DFT results

We ran revTPSS on tetragonal Y₂O₃ [P4₂/mcm] and found that its calculated Eg is 0.59 eV. Experimentally, Y2O3 (cubic bixbyite, Ia-3) has an optical gap of 5.71 eV (powder, diffuse reflectance).

When monoclinic Fe₂Co₂BC [Pm] (ε_[100] = -1.5%, uniaxial) is calculated with DFT-PBEsol, the net magnetization is 0.72 μ_B/atom.